| Formula | Symmetry | Theory | Result | experiment |
|---|---|---|---|---|
| rhombohedral ordered AlP0.5Sb0.5 | R3m | PET-OMat-S (machine-learned potential) | formation energy from the elements -0.31 eV per atom | - |
| wurtzite gallium monophosphide | P63mc | PBE | V/N 21.3 Å3/atom | GaP (F-43m): volume 20.24 Å³/atom (diffraction) |